Computed values

formula, symmetry, system, functional, remark, result, measured
CdAuBaGe2, "I-4m2, no. 119", -, DFT (PBEsol), -, wavenumber of the lowest-lying optical phonon at the Brillouin zone centre (negative if imaginary) 35.44 cm^-1; phonon-limited basal-plane resistivity at 300 K 26.02 μΩ cm; phonon-limited resistivity along the c axis at 300 K 22.44 μΩ cm; e-ph coupling constant 0.439; electronic mean free path ℓ at 300 K 8.650 nm, -
BC8 silicon, -, under biaxial strain of +1% in the (110) plane, DFT (PBEsol), "metallic, and in good metals electrons carry most of the heat; the lattice part leaves out scattering by electrons, so may be too high", "wavenumber of the lowest-lying optical phonon at the Brillouin zone centre (negative if imaginary) 150.8 cm^-1; κl,avg (300 K) 16.25 W/mK; κl,avg (300 K, no isotope scattering) 16.56 W/mK", "unstrained Si (Ia-3): thermal conductivity 20 W/(m K) (polycrystal, 300 K, measured total)"
Sc2TiPtN, P4/mmm, -, PET-OMat-S (machine-learned potential), -, wavenumber of the lowest-lying optical phonon at the Brillouin zone centre (negative if imaginary) 61.52 cm^-1, -
Y2GaBP4, "Pm, no. 6", -, r2SCAN meta-GGA, -, wavenumber of the lowest-lying optical phonon at the Brillouin zone centre (negative if imaginary) -139.7 cm^-1, -
InMgCa, "P4/nmm, no. 129", at 4 gigapascals, PET-OMat-S (machine-learned potential), -, wavenumber of the lowest-lying optical phonon at the Brillouin zone centre (negative if imaginary) 75.42 cm^-1, -
CuTi2, "P21/m, no. 11", -, DFT (PBEsol), -, wavenumber of the lowest-lying optical phonon at the Brillouin zone centre (negative if imaginary) 62.14 cm^-1, -
Ti2Se, P63/mmc, -3.6% biaxial strain in the (0001) plane, rev-vdW-DF2, -, wavenumber of the lowest-lying optical phonon at the Brillouin zone centre (negative if imaginary) 95.52 cm^-1, -
Zr3GeO8, "I-42m, no. 121", under biaxial strain of +2% in the (110) plane, DFT (PBEsol), -, "wavenumber of the lowest-lying optical phonon at the Brillouin zone centre (negative if imaginary) 109.3 cm^-1; average high-frequency dielectric constant 5.254; n_avg (long-wavelength limit, mean over directions) 2.292", -
lithium zinc iodide, "Cmmm, no. 65", -, r2SCAN+D3(BJ), -, "wavenumber of the lowest-lying optical phonon at the Brillouin zone centre (negative if imaginary) 36.96 cm^-1; average high-frequency dielectric constant 4.435; n_avg (long-wavelength limit, mean over directions) 2.106", -
Pt5Mg, "Cmmm, no. 65", uniaxially strained by -0.75% along [100], r2SCAN meta-GGA, -, wavenumber of the lowest-lying optical phonon at the Brillouin zone centre (negative if imaginary) 91.83 cm^-1, -
Y6Ge3Se2S, "C2/m, no. 12", under biaxial strain of +1.5% in the (001) plane, SevenNet-l3i5 (machine-learned potential), -, wavenumber of the lowest-lying optical phonon at the Brillouin zone centre (negative if imaginary) 72.64 cm^-1, -
AuLiC2, "P-6m2, no. 187", -, DFT (PBEsol), -, "wavenumber of the lowest-lying optical phonon at the Brillouin zone centre (negative if imaginary) 132.9 cm^-1; average high-frequency dielectric constant 6.088; n_avg (long-wavelength limit, mean over directions) 2.467", -
Ga2InP2Sb, "Imm2, no. 44", uniaxially strained by -1.5% along [010], PET-OMAD-S (machine-learned potential), -, wavenumber of the lowest-lying optical phonon at the Brillouin zone centre (negative if imaginary) 50.39 cm^-1, -
Mg3HgTe4, P-43m, "+3% uniaxial strain along [001], other dimensions held", HSE06 hybrid DFT, -, wavenumber of the lowest-lying optical phonon at the Brillouin zone centre (negative if imaginary) 37.67 cm^-1, -
Zn3Cd4S6Se, "R3m, no. 160", -, Stillinger-Weber (force field), -, wavenumber of the lowest-lying optical phonon at the Brillouin zone centre (negative if imaginary) 35.13 cm^-1, -
magnesium germanium nitride, "I-42d, no. 122", at 6 gigapascals, r2SCAN meta-GGA, -, "wavenumber of the lowest-lying optical phonon at the Brillouin zone centre (negative if imaginary) 261.2 cm^-1; κl,avg (300 K) 74.66 W/mK; κ_lat ⊥ c at 300 K 73.05 W/mK; κph ∥ c at 300 K 77.89 W/mK; κl,avg (300 K, no isotope scattering) 84.33 W/mK", -
Cd3PFI2, Pm, -, HSE06 hybrid DFT, -, wavenumber of the lowest-lying optical phonon at the Brillouin zone centre (negative if imaginary) -26.97 cm^-1, -
PtTe5, "P2/m, no. 10", "[010], [100] shear strain component = +3.38%", HSE06 hybrid DFT, -, wavenumber of the lowest-lying optical phonon at the Brillouin zone centre (negative if imaginary) 23.86 cm^-1, -
magnesium telluride, "R-3m, no. 166", under biaxial strain of -0.5% in the (0001) plane, HSE06+D3(BJ), -, wavenumber of the lowest-lying optical phonon at the Brillouin zone centre (negative if imaginary) 65.44 cm^-1, -
BiSb3S2Te4, "R3m, no. 160", -, rVV10, -, wavenumber of the lowest-lying optical phonon at the Brillouin zone centre (negative if imaginary) 14.75 cm^-1, -
SnCd3Se4, "I-42m, no. 121", uniaxially strained by -2% along [100], r2SCAN meta-GGA, -, wavenumber of the lowest-lying optical phonon at the Brillouin zone centre (negative if imaginary) 29.57 cm^-1, -
Rb2KTlBr4, P2/m, on the lattice of Rb2KTlI4, N12, -, wavenumber of the lowest-lying optical phonon at the Brillouin zone centre (negative if imaginary) -36.49 cm^-1, -
La2Rh3Ge, R-3m, -1.5% biaxial strain in the (0001) plane, r2SCAN meta-GGA, -, wavenumber of the lowest-lying optical phonon at the Brillouin zone centre (negative if imaginary) 68.79 cm^-1, -
Ga2Al3As4Bi, R3m, -, r2SCAN meta-GGA, -, "wavenumber of the lowest-lying optical phonon at the Brillouin zone centre (negative if imaginary) 34.67 cm^-1; κl,avg (300 K) 18.90 W/mK; κ_lat ⊥ c at 300 K 24.22 W/mK; κl,avg (300 K, no isotope scattering) 19.09 W/mK", -
AgCu, "P-6m2, no. 187", -, optB88-vdW, -, wavenumber of the lowest-lying optical phonon at the Brillouin zone centre (negative if imaginary) 93.58 cm^-1, -
CaRh2GeP, I4mm, -, DFT (PBEsol), -, wavenumber of the lowest-lying optical phonon at the Brillouin zone centre (negative if imaginary) 141.4 cm^-1; phonon-limited basal-plane resistivity at 300 K 28.65 μΩ cm; phonon-limited resistivity along the c axis at 300 K 19.71 μΩ cm; e-ph coupling constant 0.309; electronic mean free path ℓ at 300 K 6.998 nm, -
LiKO, "F-43m, no. 216", at the lattice parameters of LiAgO, MACE-MPA-0+D3(BJ) (machine-learned potential), -, wavenumber of the lowest-lying optical phonon at the Brillouin zone centre (negative if imaginary) 271.7 cm^-1, -
Cu5Pd, "Cmmm, no. 65", -, EAM (force field), -, wavenumber of the lowest-lying optical phonon at the Brillouin zone centre (negative if imaginary) 124.2 cm^-1, -
L10 PdMn, -, -, DFT (PBEsol), not the ground state, wavenumber of the lowest-lying optical phonon at the Brillouin zone centre (negative if imaginary) 192.9 cm^-1, -
ordered Ba0.5Sr1.5Zn, "P4mm, no. 99", uniaxially strained by -1% along [001], SevenNet-0 (machine-learned potential), -, wavenumber of the lowest-lying optical phonon at the Brillouin zone centre (negative if imaginary) 26.10 cm^-1, -
ZrHf3S5Te3, "P3m1, no. 156", -, rVV10, -, wavenumber of the lowest-lying optical phonon at the Brillouin zone centre (negative if imaginary) 14.12 cm^-1, -
InAlY2I8, "P-1, no. 2", -, rVV10, -, wavenumber of the lowest-lying optical phonon at the Brillouin zone centre (negative if imaginary) 21.81 cm^-1, -